PdNb2S3Se3 (Cm), +0.8% uniaxial strain along [010]
functional: PBE+D3(BJ)
volume: 19.9 Å³/atom

In2GaSb3 (Imm2), +3.6% uniaxial strain along [100], other dimensions held
functional: AM05
uniaxial stress, positive in tension: 2.528 GPa

AgAlTe2 (P-3m1, #164), under biaxial strain of +3% in the (0001) plane
functional: PW91
mean Fermi velocity: 3.742 10⁵ m/s
energy relative to the unstrained cell: 10.52 meV/atom
mean in-plane stress, positive in tension: 2.077 GPa

SnHgSTe (Pmm2, #25)
functional: LDA
remark: doubtful: it includes the strain energy of another functional's geometry
energy of formation: -0.21 eV/atom

3C-SiC (F-43m), +1% biaxial strain in the (111) plane
functional: Tersoff (force field)
volume: 10.5 Å³/atom
experimental value: unstrained SiC (F-43m): volume 10.35 Å³/atom (diffraction)

ordered Si0.5Ge0.5 (Pm, #6)
functional: PBE
volume: 22.1 Å³/atom

α-Si3N4 (P31c, #159), under uniaxial strain of -1.5% in the [0001] direction, other dimensions fixed
functional: PBEsol
remark: doubtful
hole mass (harmonic mean over directions): 1.314 m_e

fluorite HfO2
functional: HSE06@PBE
calculated band gap: 5.69 eV
experimental value: HfO2 (phase not stated): band gap 5.6 eV (approximate, gate dielectric)

thortveitite-type Sc2Si2O7
functional: revTPSS
remark: doubtful: it includes the strain energy of another functional's geometry
energy of formation: -3.21 eV/atom

PdSe (P4_2/m, #84)
functional: PBE
energy of formation: -0.33 eV/atom

Na6S5O (P31m, #157), under biaxial strain of +1.2% in the (0001) plane
functional: RPBE
mean electron mass: 0.36 m_e

ordered Na0.5Li0.5AgIn2S4 (C2, #5)
functional: PBEsol
volume: 24.1 Å³/atom